compound  space group  case  method  remark  result  expt.
Al₃PAs₂  No. 156  under 1.5 GPa  r2SCAN meta-GGA  -  unit cell dimension a 3.941 Å; lattice parameter c 9.657 Å; calculated density 3.346 g/cm^3; mean nearest-neighbour (NN) spacing 2.398 Å; d_min(P–first shell) 2.359 Å; maximum first-shell P–neighbour separation r_max 2.392 Å  -
Cs2Li3H5  C2/m  -  r2SCAN meta-GGA  -  mean atomic volume 17.2 Å^3/atom  -
TiNi₆In  No. 123  lattice fixed to that of VNi₆In  HSE06 hybrid DFT  -  D(E) averaged from about 0.2 eV below to about 0.2 eV above EF 0.511 states/eV per atom  -
VCu₃  No. 221  -  HSE06 hybrid DFT  -  total magnetic moment per atom 0.98 μB per atom  -
IrCoZnGa  No. 216  -  vdW-DF2  doubtful: it includes the strain energy of another functional's geometry  formation enthalpy -0.06 eV/atom  -
Zr₃S₂Te₄  No. 156  -  rVV10  -  mean atomic volume 28.6 Å^3/atom  -
RhAl  No. 123  -  PET-OMAD-S (machine-learned potential)  -  bulk modulus B 190 GPa  -
CsRbSe  F-43m  -  HSE06 hybrid DFT  -  computed bandgap energy 2.62 eV  -
ordered Sr₀.₅Ca₀.₅O₂  No. 5  under biaxial strain of +3% in the (001) plane  DFT (PBEsol)  -  mean atomic volume 14.1 Å^3/atom  -
MgO  -  [001], [110] shear strain component = +4.5%  DFT (PBEsol)  -  total energy per atom referenced to zero strain 8.518 meV atom⁻¹; shear stress component 6.498 GPa  -
WFe₂ScN  No. 123  -  TM  -  mean atomic volume 12.6 Å^3/atom  -
WIr₄Al₃  No. 123  lattice fixed to that of WCu₄Al₃  HSE12+SOC  doubtful: it relaxed to a cell whose proportions differ from the given one's by over 8%  computed bandgap energy 0.00 eV  -
ordered InAs₀.₄Sb₀.₆  No. 160  -  DFT (PBEsol)  -  formation enthalpy -0.10 eV/atom  -
K₃Sc₃SeS₂Te₃  No. 8  -  DFT (PBEsol)  doubtful  conduction-band effective mass 0.63 m0  -
CV2  P-3m1  -2.4% uniaxial strain along [11-20]  HISS  -  computed bandgap energy 0.00 eV  unstrained VC0.5 (alloy, orthorhombic, Pbcn): band gap 0 eV (a metal, no gap)
Mg₃Rh₂CuIn₃  No. 189  -  PET-OMat-S (machine-learned potential)  -  formation enthalpy -0.29 eV/atom  -
La₃AuN₃  No. 123  -  HSE06 hybrid DFT  -  computed bandgap energy 0.00 eV  -
Mg₂Sn₂PAs₃  No. 5  -  HSE06 hybrid DFT  -  formation enthalpy -0.39 eV/atom  -
ZrHf₂C₂  No. 71  -  HSE06 hybrid DFT  -  computed bandgap energy 0.00 eV  -
Sn₃InO  No. 221  -  HSE06 hybrid DFT  -  D(E) averaged from about 0.4 eV below to about 0.4 eV above EF 0.321 states/eV per atom  -
Ba₃MoO₆  No. 12  -  HSE06 hybrid DFT  -  computed bandgap energy 3.37 eV  -
Rb₂CdBr₄  No. 139  lattice fixed to that of Rb₂CrBr₄  DFT (PBEsol)  without LO-TO splitting  top zone-centre optical mode 224 cm^-1  -
MoP₂  No. 227  -  DFT (PBEsol)  -  D(E) averaged from about 0.2 eV below to about 0.2 eV above EF 0.755 states/eV per atom; stiffness matrix element C11 51.98 GPa; stiffness matrix element C12 48.69 GPa; stiffness matrix element C44 -1.85 GPa  -
Pb2H2O2ClBr  P3m1  -  HSE06 hybrid DFT  -  calculated density 5.924 g/cm^3; mean nearest-neighbour (NN) spacing 1.825 Å; unit cell dimension a 4.216 Å; lattice parameter c 10.27 Å; ⟨d⟩ from the Pb site to its 3 NNs 2.514 Å  -
SiTe₂  No. 72  under biaxial strain of +1.5% in the (001) plane  r2SCANh  -  computed bandgap energy 1.02 eV  -
ZnAl₂Se₄  No. 111  under uniaxial strain of +1.5% in the [110] direction, other dimensions fixed  PBEsol+U  without LO-TO splitting  top zone-centre optical mode 397 cm^-1  -
massicot (PbO)  -  -  HISS  -  computed bandgap energy 3.31 eV  band gap 2.8 eV (massicot)
Mg₃Cu₂ZnSi₂  No. 156  lattice fixed to that of Mg₃Ir₂ZnSi₂  HSE06 hybrid DFT  -  computed bandgap energy 0.00 eV  -
ordered Mo₀.₄W₀.₆N  No. 187  -  DFT (PBEsol)  -  computed bandgap energy 0.00 eV  -
TiNH  No. 216  [001], [110] shear strain component = +4.5%  r2SCAN meta-GGA  -  computed bandgap energy 0.68 eV  -
BiSe  No. 225  -  TPSS  -  mean atomic volume 28.9 Å^3/atom  volume 26.87 Å³/atom (diffraction)
GaSnSb  No. 164  under uniaxial strain of +3% in the [1-100] direction, other dimensions fixed  HSE06 hybrid DFT  -  total energy per atom referenced to zero strain 7.178 meV atom⁻¹; applied uniaxial stress (σ > 0 for tension) 2.403 GPa  -